Experiment gives InTe (I4/mcm) a density of 6.29 g/cm³ (298 K). Calculations on InTe (P63/mmc) with r²SCAN+rVV10 yield a volumetric mass density of 5.60 g/cm3, a formation energy with respect to competing phases of -40 meV per atom and a cohesion energy of 3.01 eV per atom.
With r²SCAN, we obtain for a (211)-oriented surface of Ti3GaC4 (#221) a surface energy of 1.83 J/m2.
With r²SCAN, we obtain for a (110)-oriented surface of Pb2WO5 (#12) an adsorption energy of H2O at a cation site of -0.56 eV.
Experimentally, HoVO3 (Pnma) has an ordered moment of 3 μB (distorted perovskite, for Ho, 4.2 K, neutron diffraction). With r²SCAN+U+rVV10, we obtain for HoVO3 (Pnma) (remark: 4f moments left out) a maximum local magnetic moment of 1.46 μB, a magnetisation μ_0M of 0.00 T and an energy change from FM to the most stable non-FM ordering of -28 meV per magnetic atom.
With the study of adsorption in HSE06 (starting from r²SCAN+rVV10's structures), we obtain for a (102)-oriented surface of CdZnTe2 (#122) a CO adsorption energy (HSE06) of -0.16 eV.
Calculations on Sb2SeS2 (#62) with r²SCAN+rVV10 yield a cell volume per atom of 28.1 Å³ per atom.
With r²SCAN, we obtain for Ca7In3O2 (#65) a rigidity modulus of 36 GPa and a modulus of elasticity of 86 GPa.
With r²SCAN, we obtain for the (02-3) surface of Y8BiSc7O24 (P-1) a surface energy of 1.19 J/m2.
Calculations on PmAg3Te3 (#148) with HSE (remark: 4f levels left out) yield a calculated E_g of 1.68 eV.
With r²SCAN+rVV10, we obtain for the (100) surface of LaPt3As (P4/nmm) a surface energy of 1.39 J/m2.
Calculations on Rb2S5 (#19) with evGW0 from r²SCAN yield a minimum direct band gap (evGW0) of 3.88 eV.
Calculations on LiAg16Cu7P8S32 (#82) with r²SCAN yield a volumetric mass density of 4.47 g/cm3, a formation energy with respect to competing phases of 8 meV per atom and a cohesion energy of 3.39 eV per atom.
Calculations on CdC4N2H10Cl4F6 (#15) with r²SCAN+rVV10 yield a volumetric mass density of 2.34 g/cm3, a formation energy with respect to competing phases of 91 meV per atom and a cohesion energy of 3.81 eV per atom.
Calculations on CaThN2 (#166) with r²SCAN yield a magnetic moment per atom of 0.00 μB/atom.
Calculations on the (112) surface of MgSeO4 (Cmcm) with HSE06, as a correction to r²SCAN+rVV10 (remark: about 0.3 eV less on a face of like energy) yield an IP_HSE06 of 9.54 eV and an EA (HSE06) of 4.61 eV.
When SrFeO3 (Pm-3m) is measured, the saturation moment per atom is 0.7 μB (in a saturating field, 4 K, pulsed-field magnetization along [111]). Calculations on cubic SrFeO3 (#221) with BEEF-vdW yield a magnetic moment per atom of 0.71 μB/atom.
Calculations on K substituting for Ba in Ba3SiS5 (#62) with r²SCAN+rVV10, against HSE06's band edges yield a deepest defect level measured from the nearest band edge of 0.86 eV and a dopant acceptor level above the VBM of 0.86 eV.
Calculations on Ca7Mg4PdO12 (#156) with PBE0 yield an E_f of -2.65 eV per atom.
With GGA-PBEsol, we obtain for IrSb (#194) a calculated E_g of 0.00 eV.
With RPBE, we obtain for ZrNi4As2 (#136) (compare: elements) a GGA-RPBE atomic volume of 13.82 Å³ per atom, a RPBE enthalpy of formation ΔH_f at 0 K of -0.502 eV per atom and a largest atomic magnetic moment calculated with the RPBE functional of 0.00 μB.
With the study of adsorption in HSE06 (starting from r²SCAN's structures), we obtain for the (0001) surface of Ca2CuZn2P3 (P63/mmc) a CO adsorption energy (HSE06) of -0.17 eV.
With r²SCAN+rVV10, averaged at 300 K, we obtain for double perovskite Ba2ScTaO6 (Fm-3m) a direction-averaged hole mass of 2.07 m_e.
Calculations on Li4As2O7 (P-1) with HSE yield an E_f of -1.86 eV per atom.
Calculations on NaLiBi (Pmmn) with r²SCAN+rVV10 yield a cell volume per atom of 24.5 Å³ per atom.